According to DFT (PBEsol), rhombohedral TaGe2Sb (space group R3m) ((0001) in-plane biaxial strain of +3%) has a volume of 20.9 Å³ per atom.
According to PET-OMat-S (machine-learned potential), orthorhombic HfV3O8 (space group Immm) has a volume of 10.9 Å³ per atom.
According to DFT (PBE), orthorhombic VSi (space group Cmmm) has a volume of 13.0 Å³ per atom.
At the MACE-MPA-0 (machine-learned potential) level, θ-TaN (space group P-6m2) (+2.4% biaxial strain in the (0001) plane) shows a volume of 11.2 Å³ per atom. Experimentally, unstrained TaN (P-6m2) has a volume of 10.78 Å³/atom (diffraction).
According to PBE+D3(BJ), trigonal Sn3S4Se2 (space group P-3m1) has a volume of 23.4 Å³ per atom.
At the PET-OMat-S (machine-learned potential) level, tetragonal Cu2Cr2PAs (space group P4mm) shows a volume of 13.1 Å³ per atom.
At the r2SCAN+D3(BJ) level, Cu2O (space group Pn-3m) shows a volume of 12.7 Å³ per atom. As measured, it has a volume of 12.97 Å³/atom (diffraction).
According to DFT (PBEsol), rhombohedral IrCo (space group R-3m) has a volume of 12.4 Å³ per atom.
According to PW91, zincite (zinc(II) oxide) has a volume of 12.3 Å³ per atom. Experimentally, ZnO (P63mc) has a volume of 11.90 Å³/atom (293 K, diffraction).
At the r2SCAN meta-GGA level, hexagonal HgZnS2 (space group P63mc) shows a volume of 22.7 Å³ per atom.
According to SevenNet-0 (machine-learned potential), orthorhombic SnSiO4 (space group Cmmm) has a volume of 10.2 Å³ per atom.
According to PBE+D3(BJ), hexagonal WSeTe (space group P63mc) ((0001) in-plane biaxial strain of -1.5%) has a volume of 21.4 Å³ per atom.
According to DFT (PBEsol), hexagonal SiC (carborundum) (space group P-6m2) has a volume of 9.0 Å³ per atom. When SiC (24-layer polytype, R3m) is measured, the volume is 10.37 Å³/atom (diffraction).
According to DFT (PBEsol), C3Si5 (space group R3m) has a volume of 12.2 Å³ per atom.
According to DFT-LDA, hexagonal ZnIn2SnO6 (space group P-6m2) has a volume of 12.4 Å³ per atom.
According to DFT (PBE), orthorhombic NbCrSn (space group Ima2) has a volume of 17.9 Å³ per atom.
At the SevenNet-l3i5 (machine-learned potential) level, rhombohedral ScBi2FeO6 (space group R3) shows a volume of 13.4 Å³ per atom.
According to MACE-MPA-0+D3(BJ) (machine-learned potential), hexagonal AlB7P8 (space group P-6m2) (P = 2 GPa) (remark: doubtful: it relaxed to a cell whose proportions differ from the given one's by over 8%) has a volume of 16.1 Å³ per atom.
According to r2SCAN+rVV10, alpha-PbO2-type stannic oxide has a volume of 11.8 Å³ per atom. Measurements on SnO2 (P42/mnm) find a volume of 11.97 Å³/atom (diffraction).
At the optB88-vdW level, CsCl-type VRu shows a volume of 13.5 Å³ per atom. As measured, it has a volume of 13.37 Å³/atom (diffraction).
According to DFT (PBEsol), NaGe5 (space group P-421m) (-1% uniaxial strain along [110]) has a volume of 20.3 Å³ per atom.
According to DFT-LDA, half-Heusler TaFeSb has a volume of 16.7 Å³ per atom.
At the DFT (PBE) level, rhombohedral VTaC2 (space group R-3m) ((10-10) in-plane biaxial strain of +2%) shows a volume of 10.5 Å³ per atom.
At the PW91 level, monoclinic Pt3CoGeSi3 (space group Pm) (P = 16 GPa) shows a volume of 13.9 Å³ per atom.
At the DFT (PBE) level, Ga4P3N (space group Cm) (+1.2% biaxial strain in the (010) plane) shows a volume of 18.7 Å³ per atom.
According to PET-OMat-S (machine-learned potential), orthorhombic Sc2GaN3 (space group Immm) has a volume of 11.0 Å³ per atom.
At the CHGNet 0.3.0 (machine-learned potential) level, hexagonal LiMg (space group P-6m2) ((10-10) in-plane biaxial strain of +0.75%) shows a volume of 21.3 Å³ per atom.
According to DFT (PBEsol), rhombohedral ScInO3 (space group R3c) ((0001) in-plane biaxial strain of -2%) has a volume of 11.9 Å³ per atom.
At the MACE-MPA-0+D3(BJ) (machine-learned potential) level, CsInO2 (space group P63/mmc) (at 4 GPa) shows a volume of 16.6 Å³ per atom.
At the DFT (PBE) level, monoclinic GaAl3N4 (space group Pm) (-3% [100] uniaxial strain) shows a volume of 10.7 Å³ per atom.
At the DFT (PBEsol) level, monoclinic Li2FeSe3 (space group C2/m) shows a volume of 17.3 Å³ per atom.
At the PET-OMat-S (machine-learned potential) level, CsKAgAuCl6 (space group P42/mmc) shows a volume of 27.9 Å³ per atom.